First-principles data

Within HSE06@PBE, SrSiN$_{2}$ (P2$_{1}$/c, monoclinic) is found to have a computed maximum gap around the Fermi energy of 4.294 eV and a computed energy gap between occupied and unoccupied states of 4.294 eV. Measurements on it find an optical gap of 4.2 eV (roughly, at an unstated temperature).

Within HSEsol, CuInAl$_{4}$S$_{8}$ (R3m, rhombohedral) is found to have a computed maximum gap around the Fermi energy of 1.964 eV and a computed energy gap between occupied and unoccupied states of 1.964 eV.

Within PBEsol, a neutral vacant O site (site 1 of 3) in orthorhombic tridymite (SiO$_{2}$) (C222$_{1}$, orthorhombic) (36-atom cell) is found to have a computed maximum gap around the Fermi energy of 5.370 eV and a computed energy gap between occupied and unoccupied states of 5.370 eV. In experiments on undoped SiO2 (phase not stated), the band gap is 9.0 eV (300 K).

Within PBE, a N atom occupying an O lattice site in Ba$_{2}$ZrSnO$_{6}$ (Fm$\bar{3}$m, cubic) (1 in 24) is found to have a computed maximum gap around the Fermi energy of 2.988 eV and a computed energy gap between occupied and unoccupied states of 0.000 eV. In experiments on undoped BaZr0.5Sn0.5O3 (alloy, Pm-3m), the band gap is 4.2 eV (UV-vis diffuse reflectance at room temperature).

Within HSE06@PBE, GeSi$_{2}$ (P$\bar{1}$, triclinic) is found to have a computed maximum gap around the Fermi energy of 1.080 eV and a computed energy gap between occupied and unoccupied states of 1.080 eV.

Bi substituting for Te in a sheet of GaTe (1 in 18) was studied in HSE06, where its computed maximum gap around the Fermi energy equals 1.640 eV, its computed energy gap between occupied and unoccupied states equals 0.354 eV and its largest on-site spin moment equals 0.182 μ_B.

Within HSE06, a neutral vacant As site (site 3 of 4) in In$_{5}$PAs$_{4}$ (Cm, monoclinic) (30-atom cell) is found to have a computed maximum gap around the Fermi energy of 0.309 eV, a computed energy gap between occupied and unoccupied states of 0.000 eV, a total spin moment per cell of 0.998 μ_B and a largest on-site spin moment of 0.111 μ_B.

Within r2SCAN0, a Hg atom occupying an In lattice site in In$_{2}$GaAlO$_{6}$ (P$\bar{6}$m2, hexagonal) (1 in 6) is found to have a computed maximum gap around the Fermi energy of 2.513 eV, a computed energy gap between occupied and unoccupied states of 0.000 eV, a total spin moment per cell of 1 μ_B and a largest on-site spin moment of 0.130 μ_B.

Within PBEsol, AlSc2InN4 (I4/mmm) is found to have a computed maximum gap around the Fermi energy of 0.679 eV and a computed energy gap between occupied and unoccupied states of 0.679 eV.

Sn$_{2}$S$_{3}$Se (P3m1, trigonal) was studied in revPBE+D3(BJ), where its computed maximum gap around the Fermi energy equals 0.570 eV and its computed energy gap between occupied and unoccupied states equals 0.570 eV.

Within HSE06, a neutral vacant Sn site in SnGeO$_{4}$ (Cmmm, orthorhombic) (24-atom cell) (remark: doubtful) is found to have a computed maximum gap around the Fermi energy of 1.455 eV and a total spin moment per cell of 4 μ_B.

A neutral vacant O site (next to 1 Ge and 2 Si) in SnGeSi$_{2}$O$_{8}$ (Cmm2, orthorhombic) (24-atom cell) was studied in HSE06@PBE, where its computed maximum gap around the Fermi energy equals 3.296 eV and its computed energy gap between occupied and unoccupied states equals 3.296 eV.

A neutral vacant O site (site 2 of 5) in BiSbAs$_{2}$O$_{10}$ (P$\bar{1}$, triclinic) (28-atom cell) was studied in PBE (remark: doubtful), where its computed maximum gap around the Fermi energy equals 1.336 eV.

A neutral vacant S site (site 2 of 3) in Zn$_{4}$S$_{3}$Se (P3m1, trigonal) (32-atom cell) was studied in PW91, where its computed maximum gap around the Fermi energy equals 1.107 eV and its computed energy gap between occupied and unoccupied states equals 1.107 eV.

Within PBEsol, Y$_{3}$AlN$_{4}$ (P$\bar{4}$3m, cubic) is found to have a computed maximum gap around the Fermi energy of 0.669 eV and a computed energy gap between occupied and unoccupied states of 0.669 eV.

Cd4Zn2SSe5 (P3m1) was studied in LDA, where its computed maximum gap around the Fermi energy equals 0.577 eV and its computed energy gap between occupied and unoccupied states equals 0.577 eV.

Within HSE06, a Pb atom occupying an Al lattice site (site 3 of 3) in GaAlAs$_{2}$ (P3m1, trigonal) (1 in 12) (remark: doubtful: a missing or small moment may come from starting with too little spin, or none) is found to have a computed maximum gap around the Fermi energy of 0.370 eV, a computed energy gap between occupied and unoccupied states of 0.000 eV, a total spin moment per cell of 0.000 μ_B and a largest on-site spin moment of 0.000 μ_B.

YPtSb (F$\bar{4}$3m, cubic) was studied in LDA, where its computed maximum gap around the Fermi energy equals 0.471 eV and its computed energy gap between occupied and unoccupied states equals 0.471 eV. In experiments on it, the band gap is 0.16 eV (high-temperature resistivity).

A neutral Te-on-Se antisite defect in Zn$_{3}$SeTe$_{2}$ (I$\bar{4}$m2, tetragonal) (30-atom cell) was studied in PBEsol+D3(BJ), where its computed maximum gap around the Fermi energy equals 1.340 eV and its computed energy gap between occupied and unoccupied states equals 1.340 eV.

A P atom occupying a S lattice site (site 3 of 7) in Sn$_{4}$S$_{7}$Se (P3m1, trigonal) (1 in 21) was studied in HSE06@PBE, where its computed maximum gap around the Fermi energy equals 0.833 eV, its computed energy gap between occupied and unoccupied states equals 0.833 eV, its total spin moment per cell equals 1 μ_B and its largest on-site spin moment equals 0.215 μ_B.

GaAl$_{3}$N$_{4}$ (Pm, monoclinic) was studied in HSE06@PBE, where its computed maximum gap around the Fermi energy equals 4.907 eV and its computed energy gap between occupied and unoccupied states equals 4.907 eV. Experimentally, Al0.75Ga0.25N (alloy, wurtzite, P63mc) has a band gap of 5.25 eV (film, 300 K, deep-UV photoluminescence).

Within PBEsol, B3C6PN2 (P1) is found to have a computed maximum gap around the Fermi energy of 1.599 eV and a computed energy gap between occupied and unoccupied states of 1.599 eV.

Within HSEsol, NaLiTaNbO$_{6}$ (R3, rhombohedral) is found to have a computed maximum gap around the Fermi energy of 5.748 eV and a computed energy gap between occupied and unoccupied states of 5.748 eV.

A neutral vacant O site (site 1 of 4) in CsLiH$_{4}$SO$_{5}$ (Cm, monoclinic) (24-atom cell) was studied in PBE+D3(BJ), where its computed maximum gap around the Fermi energy equals 4.354 eV and its computed energy gap between occupied and unoccupied states equals 4.354 eV.